Task: estimate the PBEsol result for rutile-type CaBr2 (P42/mnm) (+1% uniaxial strain along [110]).
Answer: mean electronic dielectric constant ε_∞ 3.234 and n_∞ (orientational average) 1.798

Task: estimate the r2SCAN result for Pb3Zn2SeTe4 (C2/m) ([100] axis strained uniaxially by +0.8%).
Answer: volume 32.4 A^3/atom

Task: estimate the LDA (VWN) result for CdInGaSe4 (I-4) (-4.5% isotropic strain within the (110) plane).
Answer: calculated VBM–CBM gap 0.76 eV

Task: estimate the PBEsol result for NiW2 (Fm-3m).
Answer: volume 15.5 A^3/atom

Q: What does PBE give for ZrTaSi2 (Immm)?
A: The wavenumber of the lowest-lying optical phonon at the Brillouin zone centre (negative if imaginary) is 58.66 1/cm.

Task: estimate the revTPSS result for CsCl-type NiBe.
Answer: bulk modulus B_0 197 GPa

Q: What does PBE give for a two-dimensional structure of VSn3S8 (under an in-plane biaxial strain of +3%) (remark: doubtful: the cells may be in different spin or electronic states, so their differences needn't come from the stated change)?
A: The net spin moment is 0.08 μB per atom.

Task: estimate the PET-OMat-S (machine-learned potential) result for LiScS2 (R-3m).
Answer: volume 18.0 A^3/atom

Q: What does LDA give for cubic BaTiO3 (Pm-3m)?
A: The volume is 12.3 A^3/atom.
In experiments on BaTiO3 (Pm-3m), the volume is 13.61 Å³/atom (diffraction).

Q: What does r2SCAN+rVV10 give for HfTiN2 (C2/m) (+0.8% isotropic strain within the (001) plane)?
A: The electronic density of states near the Fermi level (within about 0.2 eV) is 0.401 states/eV per atom.

Q: What does PBE give for Ni3Pd (Fm-3m) (pressure: 7.5 GPa)?
A: The a is 5.729 angstrom, the crystallographic density D_x is 9.979 g/cm³, the average nearest-neighbor distance is 2.481 angstrom, the d_min(Ni–first shell) is 2.481 angstrom, the maximum first-shell bond length around nickel is 2.481 angstrom and the volume strain ε_V is -3.787 %.

Q: What does vdW-DF-C09 give for Zn5STe4 (R3m)?
A: The harmonic average of the effective mass of holes over crystal directions is 0.212 m₀.

Task: estimate the LDA result for TaNbO5 (Pmn21) (+1% uniaxial strain along [010]).
Answer: a 3.807 angstrom, lattice parameter b 3.906 angstrom, c 12.87 angstrom, crystallographic density D_x 6.141 g/cm³, average nearest-neighbor distance 1.878 angstrom and d_min(Nb–first shell) 1.801 angstrom

Q: What does r2SCAN give for SnGeSi2Te8 (P3)?
A: The volume is 49.7 A^3/atom.

Task: estimate the GFN1-xTB (tight binding) result for GeSi5N8 (Pm) (+2% isotropic strain within the (001) plane).
Answer: E_strained − E_unstrained 8.978 meV per atom and avg. in-plane stress (+ = tension) 6.151 GPa

Q: What does rSCAN give for Li2PbNAs (P4/mmm) (+1% biaxial strain in the (001) plane)?
A: The volume is 16.3 A^3/atom.

Task: estimate the r2SCAN result for LuVS4 (I41/amd) (-3% uniaxial strain along [110]).
Answer: electron band mass 0.61 m₀

Q: What does GFN1-xTB (tight binding) give for InGa3P3Sb (Pmm2) ([100] axis strained uniaxially by +1.2%)?
A: The volume is 24.4 A^3/atom.

Task: estimate the HSE06 result for Al5P2As3 (R3m).
Answer: calculated lowest direct bandgap 2.869 eV

Q: What does PBEsol give for Ta3Nb3Sn2 (R32) (cell parameters taken from Ta3Nb3Ge2)?
A: The average nearest-neighbor distance is 2.629 angstrom and the mean Sn-site bond distance (CN = 12) is 2.858 angstrom.

Q: What does PBEsol give for ScNbMo2 (P2/m)?
A: The wavenumber of the lowest-lying optical phonon at the Brillouin zone centre (negative if imaginary) is 130.8 1/cm.

Q: What does PBEsol give for hexagonal La2O3 (P-3m1) (+1.5% isotropic strain within the (0001) plane)?
A: The ε(0) is 28.7.
In experiments on unstrained La2O3 (hexagonal, P-3m1), the static permittivity is 30.

Q: What does PBEsol give for Rb2SeCl3I3 (R3m) (pressure: 2 GPa)?
A: The calculated VBM–CBM gap is 0.96 eV.

Q: What does PBEsol give for PdNi5Al6 (C2/m) (+0.75% isotropic strain within the (010) plane)?
A: The maximum first-shell bond length around nickel is 2.535 angstrom and the out-of-plane strain ε_⊥ for the (010) orientation is -1.028 %.

Q: What does SCAN give for cubic SrVO3 (Pm-3m)?
A: The electronic density of states near the Fermi level (within about 0.2 eV) is 0.289 states/eV per atom.

Task: estimate the PBE result for AuGaTe2 (P4/mmm) (P4/mmm chemical order, 50% hetero-pairs) (remark: doubtful).
Answer: total-energy difference E − E(ordered P4/nmm) -2.957 meV per atom

Task: estimate the TPSS result for Sr2HfSnO6 (P4/m) (remark: doubtful: it includes the strain energy of another functional's geometry).
Answer: heat of formation -2.91 eV per atom

Q: What does PBEsol give for Ti3Mo3C2N4 (P-3m1)?
A: The C33 is 681.5 GPa, the C44 is 143.1 GPa, the ν_VRH is 0.280, the longitudinal sound velocity v_l (polycrystalline) is 8.592 km/s, the polycrystalline transverse sound velocity is 4.750 km/s and the Θ_D (elastic) is 732.5 K.

Q: What does SevenNet-0 (machine-learned potential) give for a two-dimensional structure of PtSSe?
A: The average two-dimensional elastic modulus E_2D is 27.20 N/m.

Task: estimate the SevenNet-0 (machine-learned potential) result for BaSrZr2O6 (Amm2) (+3.6% biaxial (001) strain at constant perpendicular cell length).
Answer: E_strained − E_unstrained 39.61 meV per atom and avg. in-plane stress (+ = tension) 10.71 GPa

Q: What does PBEsol give for beta-Co (remark: doubtful)?
A: The C11 is 326.0 GPa, the C12 is 192.5 GPa, the ν_VRH is 0.293 and the longitudinal sound velocity v_l (polycrystalline) is 6.421 km/s.
Experiment gives it a C11 of 225 GPa (298 K), a C12 of 160 GPa (298 K) and a Poisson's ratio of 0.337 (β (fcc), 298 K). Experiment gives Co (fcc + hcp) a longitudinal speed of sound of 5.749 km/s (polycrystal, cast, mixed 33% fcc and 67% hcp).

Q: What does PBEsol give for Ni4Ag5Sn3 (P3m1)?
A: The a is 4.423 angstrom, the c is 11.05 angstrom, the crystallographic density D_x is 10.03 g/cm³, the average nearest-neighbor distance is 2.619 angstrom, the d_min(Ag–first shell) is 2.599 angstrom and the maximum first-shell bond length around silver is 3.474 angstrom.